Simulation summary

| Formula | Symmetry | Case | Functional | Remark | Result | measured |
|---|---|---|---|---|---|---|
| Ba4Mn3O10 | Cmce | temperature: 300 | Boltzmann equation in r²SCAN+U | without scattering by spins | κl,avg at T = 300 K from r²SCAN+U 3.15 W/m·K; lattice thermal conductivity along the least conductive direction at 300 K (BTE, r2SCAN+U) 2.36 W/m·K; r2SCAN+U Boltzmann-transport phonon thermal conductivity anisotropy factor (highest/lowest direction) at T = 300 K 1.75 | - |
| BiLa9P6S2 | R-3, No. 148 | - | DFT-r2SCAN | - | V/N 28 Å³ per atom | - |
| MgTi2O5 (magnesium dititanate) | C2/c, No. 15 | - | a learned potential, harmonic, on a structure that the potential relaxed and DFT didn't | - | lowest Γ-point optical phonon frequency from a machine-learned potential (negative if imaginary) 148 1/cm; maximum phonon frequency at Γ from a machine-learned interatomic potential (no NAC) 807 1/cm; lowest phonon frequency at cell-doubling wavevectors from a machine-learning potential (negative if imaginary) 100 1/cm; most negative phonon frequency (MLIP, 0 if no imaginary modes) 0 1/cm; highest phonon wavenumber calculated with a machine-learning force field 964 1/cm; first moment of the normalised phonon DOS from a machine-learned potential 408 1/cm | MgTi2O5 (Cmcm): highest zone-centre phonon = 784 cm⁻¹ (at room temperature, by Raman spectroscopy, on a powder) |
| ζ-Nb4C3 | - | - | DFT-r2SCAN | - | V/N 12 Å³ per atom | - |
| TiZrN | Pmmn, No. 59 | - | DFT-r2SCAN | - | bulk elastic modulus 162 GPa | - |
| Rb3O | P6_3/mcm, No. 193 | (10-10) facet | r²SCAN+rVV10 | - | surface energy γ 0.1 J/m^2 | - |
| SbSF | P2_1/c, No. 14 | - | r²SCAN+rVV10 | - | ΔEf -1.3 eV/atom | - |
| Bi8AuPd3 | R-3, No. 148 | - | r²SCAN+rVV10 | - | modulus of elasticity in shear 18 GPa; Young's modulus 51 GPa | - |
| NbP2 (niobium diphosphide) | Cmc2_1, No. 36 | - | Meep, on r²SCAN | - | WGP extinction ratio at 365 nm 43.5 dB; WGP transmittance at 365 nm 61 % | - |
| PdBa2 | P-3m1, No. 164 | - | DFT-r2SCAN | - | ΔEf -0.5 eV/atom | - |
| Se2S | C2, No. 5 | - | DFT-r2SCAN | - | D_calc 3.67 g cm⁻³; ΔE vs. competing phases 36 meV/atom; atomisation energy per atom 2.63 eV/atom | - |
| Ir4Si3As | Pm, No. 6 | - | DFT-r2SCAN | - | current spin polarization P (majority minus minority) 0.00 %; smallest principal plasma frequency 2.21 eV; largest plasma energy ħω_p along any direction 5.53 eV; ρλ product 21.4 10⁻¹⁶ Ω m²; ρ0λ along the optimal transport axis 11.6 10⁻¹⁶ Ω m²; (ρλ)_max (worst axis) 44.6 10⁻¹⁶ Ω m² | - |
| AgTaO3 (silver tantalate) | R-3c, No. 167 | - | Meep, on r²SCAN+rVV10 with the gap of HSE06 | - | WGP extinction ratio at 193 nm 38.8 dB; WGP transmittance at 193 nm 25 % | - |
| AlSr2GeO6 | Fm-3m, No. 225 | - | DFT-r2SCAN | the magnetic order is undecided | total magnetic moment per atom 0.1 μ_B/atom | - |
| Nb3Ti6CuO20 | C2, No. 5 | - | DFT-HSE06 | - | V/N 12 Å³ per atom | - |
| Ta2Ti2O9 | C2/m, No. 12 | temperature: 300 | Boltzmann equation in the hybrid HSE06 | - | average lattice thermal conductivity at 300 K from the Boltzmann transport equation (HSE06) 4.37 W/m·K; phonon thermal conductivity κph at 300 K in the direction of poorest heat conduction, calculated with HSE06 1.70 W/m·K; ratio of the largest to the smallest principal lattice thermal conductivity at 300 K calculated with the HSE06 hybrid functional 4.1; mean relative phonon linewidth at 300 K (HSE06) 6.3 %; wave-like tunneling fraction of κL at 300 K from the Boltzmann transport equation with HSE06 18.87 % | - |